Calculated properties

Task: estimate the DFT-r2SCAN result for Ta<sub>4</sub>Zr<sub>3</sub>Sc<sub>2</sub>Y<sub>2</sub>C<sub>8</sub> [C2/m].
Answer: bulk modulus B<sub>0</sub> 134 GPa

Task: estimate the DFT-r2SCAN result for HfZr2TiSi6Se2 [Pmma].
Answer: bulk modulus B<sub>0</sub> 92 GPa

Q: What does DFT-r2SCAN give for the Co-Ni-Pd compound Co<sub>3</sub>Ni<sub>2</sub>Pd [C2/m]?
A: The bulk modulus B<sub>0</sub> is 205 GPa.

Q: What does r2SCAN+rVV10 give for the copper tungsten molybdenum telluride Cu<sub>8</sub>WMo<sub>3</sub>Te<sub>16</sub> [P-4m2]?
A: The bulk modulus B<sub>0</sub> is 27 GPa.

Q: What does DFT-r2SCAN give for the Li-Ta-Os compound LiTa<sub>4</sub>Os<sub>5</sub> [C2/m]?
A: The bulk modulus B<sub>0</sub> is 283 GPa.

Q: What does r2SCAN+U give for the magnesium vanadium oxide MgV<sub>2</sub>O<sub>6</sub> [P-1]?
A: The bulk modulus B<sub>0</sub> is 25 GPa.

Q: What does DFT-r2SCAN give for the iron nickel antimonide Fe<sub>2</sub>NiSb<sub>2</sub> [C2/m]?
A: The bulk modulus B<sub>0</sub> is 94 GPa.

Q: What does DFT-r2SCAN give for Ag<sub>2</sub>Te<sub>3</sub>O<sub>8</sub> [P2<sub>1</sub>/c]?
A: The bulk modulus B<sub>0</sub> is 31 GPa.

Q: What does r2SCAN+U give for the nickel cobalt oxide Ni<sub>3</sub>CoO<sub>4</sub> [R-3m]?
A: The bulk modulus B<sub>0</sub> is 208 GPa.

Task: estimate the r2SCAN+rVV10 result for gamma-CuBr [F-43m].
Answer: bulk modulus B<sub>0</sub> 54 GPa
Experiment gives it a bulk modulus of 36.6 GPa (powder, high-pressure neutron diffraction).

Task: estimate the DFT-r2SCAN result for Ge3N4 [P-6].
Answer: bulk modulus B<sub>0</sub> 99 GPa
Experiment gives Ge3N4 (γ, spinel, Fd-3m) a bulk modulus of 295 GPa (equation of state).

Q: What does DFT-r2SCAN give for the vanadium rhenium nitride VRe<sub>2</sub>N<sub>2</sub> [P6<sub>3</sub>/mmc]?
A: The bulk modulus B<sub>0</sub> is 398 GPa.

Q: What does DFT-r2SCAN give for YNi3Cu2 [P6/mmm]?
A: The bulk modulus B<sub>0</sub> is 152 GPa.

Task: estimate the DFT-r2SCAN result for the titanium nitride Ti<sub>29</sub>N<sub>30</sub> [P-1].
Answer: bulk modulus B<sub>0</sub> 289 GPa

Task: estimate the DFT-r2SCAN result for CuTaS3 [Pnma].
Answer: bulk modulus B<sub>0</sub> 49 GPa

Q: What does DFT-r2SCAN give for the thallium zirconium telluride TlZr<sub>4</sub>Te<sub>5</sub> [P-6m2]?
A: The bulk modulus B<sub>0</sub> is 66 GPa.